With SevenNet-0 (machine-learned potential), we obtain for bcc Sb a shear modulus (Hill average) of 7.45 GPa, a Young's modulus (Hill average) of 21.30 GPa, an elastic constant C11 of 54.15 GPa, an elastic constant C12 of 47.57 GPa, an elastic constant C44 of 12.77 GPa and a Poisson's ratio (Hill average) of 0.429. In the lab, Sb (R-3m) shows a shear modulus of 19 GPa and a Young's modulus of 78 GPa (293 K). In the lab, Sb (rhombohedral, R-3m) shows a Poisson's ratio of 0.33 (polycrystal, derived from measured elastic moduli).
Calculations on 4H-SiC (initially P63mc, polymorph 1) with rev-vdW-DF2 yield a shear modulus (Hill average) of 187.1 GPa, a Young's modulus (Hill average) of 435.2 GPa, an energy relative to the P-6m2 structure of -530.6 meV/atom, a Poisson's ratio (Hill average) of 0.163 and a Vickers hardness (empirical estimate) of 28.25 GPa. As measured, it has a Young's modulus of 440 GPa (mixed 4H and 6H, ceramic, 1 wt% C added, 0.22 wt% O in powder, mainly 6H), a Poisson's ratio of 0.14 (4H) and a Knoop hardness of 23.9 GPa (4-layer polytype, ceramic, 300 g load, mixed 4H/6H, powder with 0.98 wt% O, 3.12 g/cm3). As measured, SiC (phase not stated) has a shear modulus of 168.3 GPa (298 K, sample density 3.128 g/cm3).
With SevenNet-l3i5+D3(BJ) (machine-learned potential), we obtain for Sb₂Te₃ [Pnma] a shear modulus (Hill average) of 10.82 GPa, a Young's modulus (Hill average) of 28.95 GPa and a Poisson's ratio (Hill average) of 0.338. Measurements on Sb2Te3 (R-3m) find a shear modulus of 18 GPa (polycrystal, 300 K, resonant ultrasound) and a Young's modulus of 45 GPa (polycrystal, 300 K, resonant ultrasound).
With PET-OMAD-S (machine-learned potential), we obtain for VTi₃Si₈ [Pmm2] a shear modulus (Hill average) of 95.84 GPa, a Young's modulus (Hill average) of 233.8 GPa, a Poisson's ratio (Hill average) of 0.220, a longitudinal speed of sound in a polycrystal of 7.917 km/s, a transverse speed of sound in a polycrystal of 4.743 km/s and an elastic Debye temperature of 654.3 K.
With SevenNet-l3i5 (machine-learned potential), we obtain for Zn6GaAl3O12 [Cm] a shear modulus (Hill average) of 49.16 GPa, a Young's modulus (Hill average) of 134.1 GPa, a Poisson's ratio (Hill average) of 0.364, a longitudinal speed of sound in a polycrystal of 6.775 km/s, a transverse speed of sound in a polycrystal of 3.133 km/s and an elastic Debye temperature of 471.4 K.
Calculations on SrPbF₄ [R3̄m] with SevenNet-l3i5 (machine-learned potential) yield a shear modulus (Hill average) of 28.73 GPa, a Young's modulus (Hill average) of 75.29 GPa, an elastic constant C11 of 102.5 GPa, an elastic constant C12 of 46.01 GPa, an elastic constant C13 of 48.94 GPa and an elastic constant C33 of 102.8 GPa.
With MEAM (force field), we obtain for awaruite (FeNi₃) a shear modulus (Hill average) of 94.71 GPa, a Young's modulus (Hill average) of 242.6 GPa, an elastic constant C11 of 287.1 GPa, an elastic constant C12 of 133.0 GPa, an elastic constant C44 of 108.7 GPa and a Poisson's ratio (Hill average) of 0.281. Experiment gives it a C11 of 250.8 GPa (rectangular parallelepiped resonance), a C12 of 148 GPa (298 K) and a C44 of 124 GPa (298 K).
With r²SCAN, we obtain for InP a shear modulus (Hill average) of 34.83 GPa, a Young's modulus (Hill average) of 88.75 GPa, an elastic constant C11 of 95.33 GPa, an elastic constant C12 of 50.51 GPa and an elastic constant C44 of 46.81 GPa. Measurements on InP (F-43m) find a shear modulus of 34.3 GPa (isotropic average of measured elastic constants), a Young's modulus of 93.8 GPa (zincblende, isotropic polycrystal average), a C11 of 102 GPa (zincblende), a C12 of 57.6 GPa (single crystal, 298 K) and a C44 of 44.2 GPa (zinc blende, 300 K).
With PET-OMat-S (machine-learned potential), we obtain for Zr3VN [Cmcm] a shear modulus (Hill average) of 51.00 GPa, a Young's modulus (Hill average) of 134.2 GPa, a Poisson's ratio (Hill average) of 0.315, a longitudinal speed of sound in a polycrystal of 5.367 km/s, a transverse speed of sound in a polycrystal of 2.788 km/s and an elastic Debye temperature of 360.3 K.
Calculations on Cd₃HgZn₂Te₆ [Cm] with Stillinger-Weber (force field) yield a shear modulus (Hill average) of 19.35 GPa, a Young's modulus (Hill average) of 50.96 GPa, a Poisson's ratio (Hill average) of 0.316, a longitudinal speed of sound in a polycrystal of 3.406 km/s, a transverse speed of sound in a polycrystal of 1.765 km/s and an elastic Debye temperature of 185.4 K.
With EAM (force field), we obtain for MoCo₂ [Fd3̄m] a shear modulus (Hill average) of 70.09 GPa, a Young's modulus (Hill average) of 185.7 GPa, an elastic constant C11 of 247.9 GPa, an elastic constant C12 of 140.2 GPa, an elastic constant C44 of 83.63 GPa and a Poisson's ratio (Hill average) of 0.324.
Calculations on V4Co7Ge6 [Im-3m] with MACE-MPA-0 (machine-learned potential) yield a shear modulus (Hill average) of 81.58 GPa, a Young's modulus (Hill average) of 211.0 GPa, an elastic constant C11 of 274.7 GPa, an elastic constant C12 of 117.6 GPa, an elastic constant C44 of 83.66 GPa and a Poisson's ratio (Hill average) of 0.293.
With GFN1-xTB (tight binding), we obtain for AlGa₅N₆ [Cm] a shear modulus (Hill average) of 52.12 GPa, a Young's modulus (Hill average) of 132.7 GPa, a Poisson's ratio (Hill average) of 0.273, a Vickers hardness (empirical estimate) of 7.870 GPa, a longitudinal speed of sound in a polycrystal of 5.809 km/s and a transverse speed of sound in a polycrystal of 3.245 km/s.
With SevenNet-l3i5 (machine-learned potential), we obtain for Hf2NbO6 [P-3m1] a shear modulus (Hill average) of 96.43 GPa, a Young's modulus (Hill average) of 257.1 GPa, an elastic constant C11 of 379.0 GPa, an elastic constant C12 of 175.5 GPa, an elastic constant C13 of 217.6 GPa and an elastic constant C33 of 335.3 GPa.
Calculations on In3GaN3Sb [Pm] with PET-OMAD-S (machine-learned potential) yield a shear modulus (Hill average) of 27.31 GPa, a Young's modulus (Hill average) of 71.98 GPa, a Poisson's ratio (Hill average) of 0.318, a longitudinal speed of sound in a polycrystal of 4.007 km/s, a transverse speed of sound in a polycrystal of 2.071 km/s and an elastic Debye temperature of 259.4 K.
Calculations on Pd₃Fe [Pmmn] with MEAM (force field) yield a shear modulus (Hill average) of 46.01 GPa, a Young's modulus (Hill average) of 126.7 GPa, an energy relative to the Pm-3m structure of 34.07 meV/atom, a Poisson's ratio (Hill average) of 0.376, a longitudinal speed of sound in a polycrystal of 4.608 km/s and a transverse speed of sound in a polycrystal of 2.052 km/s.
Calculations on LaYCr₂O₆ [R3] with MACE-MPA-0 (machine-learned potential) yield a shear modulus (Hill average) of 77.10 GPa, a Young's modulus (Hill average) of 200.0 GPa, an elastic constant C11 of 302.3 GPa, an elastic constant C12 of 147.8 GPa, an elastic constant C13 of 102.5 GPa and an elastic constant C33 of 210.4 GPa.
Calculations on MgCd₂Zn₃O₆ [C222] with SevenNet-0 (machine-learned potential) yield a shear modulus (Hill average) of 31.66 GPa and a Young's modulus (Hill average) of 86.97 GPa.
Calculations on hcp Cd [P63/mmc] with PET-OMat-S (machine-learned potential) yield a shear modulus (Hill average) of 8.05 GPa, a Young's modulus (Hill average) of 22.68 GPa, an elastic constant C11 of 60.50 GPa, an elastic constant C12 of 44.59 GPa, an elastic constant C13 of 33.90 GPa and an elastic constant C33 of 41.90 GPa. When it is measured, the shear modulus is 24 GPa (hexagonal), the Young's modulus is 49.9 GPa (A3), the C11 is 115.2 GPa (hcp, single crystal, 300 K, adiabatic), the C12 is 39.8 GPa (hexagonal, single crystal, 293 K, isothermal), the C13 is 41 GPa and the C33 is 50.85 GPa (hcp, single crystal, 300 K, adiabatic).
Calculations on Sc3BSn [Pm-3m] (on the lattice of Sc3BPb) with GGA-PBEsol yield a shear modulus (Hill average) of 71.06 GPa, a Young's modulus (Hill average) of 166.2 GPa, an elastic constant C11 of 199.7 GPa, an elastic constant C12 of 25.80 GPa, an elastic constant C44 of 62.08 GPa and a Poisson's ratio (Hill average) of 0.169.
Calculations on ordered InP₀.₂Sb₀.₈ [R3m] with PET-OMat-S (machine-learned potential) yield a shear modulus (Hill average) of 18.31 GPa, a Young's modulus (Hill average) of 47.63 GPa, an elastic constant C11 of 68.29 GPa, an elastic constant C12 of 29.14 GPa, an elastic constant C13 of 20.81 GPa and an elastic constant C33 of 80.26 GPa.
Calculations on TaRe3S4Te4 [R3m] with PET-MAD-S 1.6 (machine-learned potential) yield a shear modulus (Hill average) of 28.45 GPa, a Young's modulus (Hill average) of 74.69 GPa, an elastic constant C11 of 120.5 GPa, an elastic constant C12 of 56.34 GPa, an elastic constant C13 of 37.54 GPa and an elastic constant C33 of 100.5 GPa.
Calculations on Ba₃HfZr₂O₉ [P4/mmm] with SevenNet-l3i5 (machine-learned potential) yield a shear modulus (Hill average) of 91.50 GPa, a Young's modulus (Hill average) of 228.5 GPa, a Poisson's ratio (Hill average) of 0.249, a longitudinal speed of sound in a polycrystal of 6.405 km/s, a transverse speed of sound in a polycrystal of 3.705 km/s and an elastic Debye temperature of 494.0 K.
With PET-OMAD-S (machine-learned potential), we obtain for CuMgS₂ [C2/m] a shear modulus (Hill average) of 28.00 GPa, a Young's modulus (Hill average) of 73.22 GPa, a Poisson's ratio (Hill average) of 0.307, a longitudinal speed of sound in a polycrystal of 5.217 km/s, a transverse speed of sound in a polycrystal of 2.750 km/s and an elastic Debye temperature of 355.7 K.